Q: What does HSEsol give for PbBr₂ in Pbcn?
A: The theoretical E_g^dir is 3.22 eV and the mass density is 5.58 g/cm^3.
As measured, PbBr2 (Pnma) has a band gap of 4.23 eV (from exciton spectrum) and a density of 6.66 g/cm³ (298 K).

Task: estimate the HSE06 result for 8H-SiC in P6₃mc.
Answer: theoretical E_g^dir 3.85 eV
When SiC (3C, F-43m) is measured, the smallest direct gap is 6.0 eV (298 K).

Task: estimate the r2SCAN+U result for KFeF4 in I41/a.
Answer: theoretical E_g^dir 4.50 eV

Task: estimate the r2SCAN+rVV10 result for Rb4Pb2Ti3O7 in P-1.
Answer: theoretical E_g^dir 0.80 eV

Task: estimate the HSEsol result for AlNaTe₂ in I4̄2d.
Answer: theoretical E_g^dir 3.12 eV, mass density 3.84 g/cm^3 and E_compound − E_competing phases 10 meV/atom

Task: estimate the HSE06 result for InNaTe₂ in I4/mcm.
Answer: theoretical E_g^dir 1.56 eV

Q: What does HSE06 give for SnCs₂F₆ in Fm3̄m?
A: The theoretical E_g^dir is 8.16 eV.

Task: estimate the HSE06 result for HfYbO₃ in Pnma.
Answer: theoretical E_g^dir 2.41 eV, mass density 10.24 g/cm^3 and E_compound − E_competing phases -43 meV/atom

Q: What does HSE06 give for β-B2O3 in Cmc21?
A: The theoretical E_g^dir is 10.98 eV.

Q: What does HSE06 give for InAgP₂Se₆ in P3̄1c?
A: The theoretical E_g^dir is 1.65 eV.

Task: estimate the HSE06 result for RbBF₄ in I4̄.
Answer: theoretical E_g^dir 9.98 eV and mass density 2.90 g/cm^3

Q: What does HSE06 give for LuKP₂S₆ in P1̄?
A: The theoretical E_g^dir is 3.61 eV.

Q: What does HSE06 give for Cd₂CaP₂ in P3̄m1?
A: The theoretical E_g^dir is 1.65 eV.
As measured, it has a band gap of 1.58 eV (powder, photoluminescence).

Task: estimate the HSE06 result for GaNa₃P₂ in I4̄2d.
Answer: theoretical E_g^dir 1.70 eV

Task: estimate the HSE06 result for Pa2Mo2O11 in Cmm2.
Answer: theoretical E_g^dir 4.43 eV

Task: estimate the r²SCAN result for Na5ZnSiP in R3m.
Answer: theoretical E_g^dir 0.47 eV